## BaSrHf2O6 (I-42m)
MACE-MPA-0 (machine-learned potential) results
remark: without LO-TO splitting
ω_max(Γ): 769 cm-1

## CaF2-type cobalt disilicide
optB88-vdW results
mean atomic volume: 12.9 Å3/atom
experiment: volume 12.87 Å³/atom (diffraction)

## rhombohedral ordered RuGe0.75Si0.25 (R3), (0001) biaxial strain, ε = -2%
r2SCAN results
ΔE vs. the undeformed cell: 15.42 meV per atom
average in-plane stress (σ_xx + σ_yy)/2 (tensile > 0): -8.881 GPa

## orthorhombic ordered InP0.4As0.6 (Imm2)
PET-MAD-S 1.6 (machine-learned potential) results
θ_D from the mean sound velocity: 248.0 K

## rhombohedral scandium indium oxide ScInO3 (R-3)
r2SCAN results
mean atomic volume: 12.3 Å3/atom

## Ba3Sn2TiO9 (P4/mmm), +0.8% biaxial strain in the (100) plane
r2SCAN results
mean atomic volume: 13.8 Å3/atom

## orthorhombic palladium platinum silicide PdPtSi2 (Pmn2_1), (001) biaxial strain, ε = +1%
r2SCAN results
cell parameter a: 3.599 angstrom
unit-cell parameter b: 5.635 angstrom
c-axis length: 5.955 angstrom
density ρ: 9.834 g/cc
⟨d_NN⟩: 2.428 angstrom
minimum first-shell coordination distance d_min of Pd: 2.416 angstrom

## trigonal zirconium trichloride (P-31m)
LDA results
Fermi-level density of states: 0.868 states/eV per atom

## hexagonal ordered Pd2In0.5Ga0.5 (P-6m2)
MACE-MPA-0 (machine-learned potential) results
elastic stiffness c44: 17.12 GPa

## cubic Pr-Y-Al compound PrYAl4 (F-43m), (001) biaxial strain, ε = -1%
PBE results
density ρ: 4.541 g/cc
⟨d_NN⟩: 2.943 angstrom
minimum first-shell coordination distance d_min of Al: 2.781 angstrom
largest Al–ligand distance in the first coordination shell: 2.808 angstrom
out-of-plane strain ε_⊥ for the (001) orientation: 0.440 %

## rhombohedral lithium hafnium tungsten oxide Li2HfWO6 (R3), constrained to the Li2TiWO6 lattice
optB88-vdW results
direction-averaged hole mass m_h (harmonic mean): 2.198 m0

## rhombohedral Rh-Cu-Al compound RhCu5Al2 (R-3m)
PET-OMat-S (machine-learned potential) results
lowest ω_opt(Γ) (< 0 if imaginary): 70.59 cm-1

## monoclinic Ba-Ca-Ga-Bi compound BaCaGa2Bi2 (P2/m), +2.4% [100] uniaxial strain
PBEsol results
mean atomic volume: 30.8 Å3/atom

## zinc blende ZnSe
PBE+D3(BJ) results
mean atomic volume: 22.7 Å3/atom
experiment: volume 22.76 Å³/atom (diffraction)

## rock salt silver chloride, P = 1 GPa
PBEsol results
calculated energy gap: 0.73 eV
experiment: AgCl (Fm-3m) at ambient pressure: band gap 3.2 eV (298 K)

## orthorhombic sodium tetrafluoroborate
PBEsol results
cell parameter a: 6.838 angstrom
unit-cell parameter b: 6.170 angstrom
c-axis length: 6.849 angstrom
density ρ: 2.524 g/cc
⟨d_NN⟩: 1.556 angstrom
minimum first-shell coordination distance d_min of F: 1.404 angstrom
experiment: a = 6.842, b = 6.272, c = 6.795 Å (293 K, synchrotron powder XRD, on the paper's own axes), density 2.47 g/cm³ (orthorhombic)

## AuLi4 (R-3m)
PET-OMAD-S (machine-learned potential) results
enthalpy of formation: -0.15 eV per atom

## Ruddlesden-Popper strontium orthostannate (I4/mmm)
r2SCAN results
mean atomic volume: 14.9 Å3/atom

## rhombohedral lithium tantalum niobium oxide Li2TaNbO6 (R-3), shear strain of +4.5% between the [11-20] and [1-100] directions
SevenNet-l3i5+D3(BJ) (machine-learned potential) results
ΔE vs. the undeformed cell: 6.220 meV per atom
shear component of the stress tensor: 4.109 GPa

## trigonal ordered GaSe0.25S0.75 (P3m1), (0001) biaxial strain, ε = +1.6%
r2SCAN+D3(BJ) results
calculated smallest direct gap: 1.415 eV

## monoclinic silver carbonate, -2.4% [010] uniaxial strain
r2SCAN results
largest O–ligand distance in the first coordination shell: 1.303 angstrom
⟨ε_⊥⟩: 0.927 %

## trigonal WMoS3Se (P3m1)
GFN1-xTB (tight binding) results
calculated smallest direct gap: 0.932 eV

## hexagonal sodium lithium telluride NaLi2Te3 (P-62m)
PBEsol results
enthalpy of formation: -0.68 eV per atom

## hexagonal Li-Rh compound LiRh (P-6m2), (0001) biaxial strain, ε = -3%
PBEsol+SOC results
calculated energy gap: 0.00 eV
experiment: unstrained LiRh (P-6m2): band gap 0 eV (a metal, no gap)

## rhombohedral GeBi2Se2Te2 (R3m)
LDA results
enthalpy of formation: -0.19 eV per atom

## cubic hafnium platinum silicide HfPtSi (F-43m), (110) biaxial strain, ε = -1%
GW (G₀W₀@PBE) results
calculated energy gap: 1.57 eV

## monoclinic Zn2Ge2AsP3 (C2)
PBE results
mean atomic volume: 21.2 Å3/atom

## rhombohedral calcium carbonate (R3m)
MACE-MPA-0 (machine-learned potential) results
lowest ω_opt(Γ) (< 0 if imaginary): -124.9 cm-1

## rock-salt TiC (Fm-3m)
PBEsol results
cell parameter a: 4.293 angstrom
density ρ: 5.027 g/cc
⟨d_NN⟩: 2.147 angstrom
experiment: a = 4.319 Å (NaCl type), density 4.93 g/cm³ (cubic, 293 K)

## monoclinic indium gallium aluminum oxide InGa2AlO6 (Cm), (001) biaxial strain, ε = +1.5%
HSE06@PBE results
calculated smallest direct gap: 3.975 eV

## trigonal yttrium lutetium oxide YLuO3 (P3m1), (0001) biaxial strain, ε_∥ = -3%, ε_⊥ = 0
PET-OMAD-S (machine-learned potential) results
ΔE vs. the undeformed cell: 21.31 meV per atom
average in-plane stress (σ_xx + σ_yy)/2 (tensile > 0): -11.81 GPa

## GST124, 2D sheet
revTPSS results
calculated smallest direct gap: 0.549 eV